| Formula | Symmetry | Case | Method | Calculated energy band gap [eV] | measured |
|---|---|---|---|---|---|
| C56H62Ge2 | P-1, triclinic | - | r2SCAN+D3(BJ) | 1.43 | - |
| Y3ScO6 | R-3 | +4.5% uniaxial strain along [0001] | TPSSh | 5.42 | - |
| ordered BaMg0.75Zn0.25 | P4/mmm, tetragonal | (001) biaxial strain, ε = -1.2% | hybrid DFT (HSE06) | 0.00 | - |
| Sn2Zn2SeTe3 | P3m1 | - | r2SCANh | 1.17 | - |
| C4H20Cl6Ir2O6 | P-1, triclinic | - | DD-RSH-CAM | 6.23 | - |
| C28H18N2O2 | P21/c, monoclinic | 1.5 GPa | r2SCAN+D3(BJ) | 0.40 | C28H18N2O2 (P21/c): optical gap = 1.7 eV (film, UV-vis absorption edge) |
| B2 FeAl | - | (111) biaxial strain, ε = -0.8% | DFT-PBEsol | 0.00 | unstrained FeAl (Pm-3m): band gap = 0 eV (metallic, no gap) |
| ordered Ge0.125Si0.875 | R-3m, rhombohedral | +2.4% biaxial (0001) strain at constant perpendicular cell length | GFN1-xTB (tight binding) | 0.00 | - |
| Mn2Fe3Ge | P63/mmc, hexagonal | - | DFT-PBEsol | 0.00 | - |
| Hg2Be3Se3Te2 | Cm, monoclinic | -2% [010] uniaxial strain | DFT-PBEsol | 0.30 | - |
| ZrTa3Pt2Ge4 | P-1, triclinic | - | DFT-PBEsol | 0.00 | - |
| Sr2ScIn3O8 | R-3m | - | hybrid DFT (HSE06) | 3.55 | - |
| TiZnAl | P63/mmc, hexagonal | - | LDA (VWN) | 0.00 | - |
| Sr2GeO4 | P21/c, monoclinic | - | hybrid DFT (HSE06) | 5.50 | - |
| 2H-NbSe2 | - | - | r2SCAN+SOC | 0.00 | band gap = 0 eV (2H, a metal, no gap) |
| Ba2YAgO4 | P4/mmm | - | LMBJ | 3.11 | - |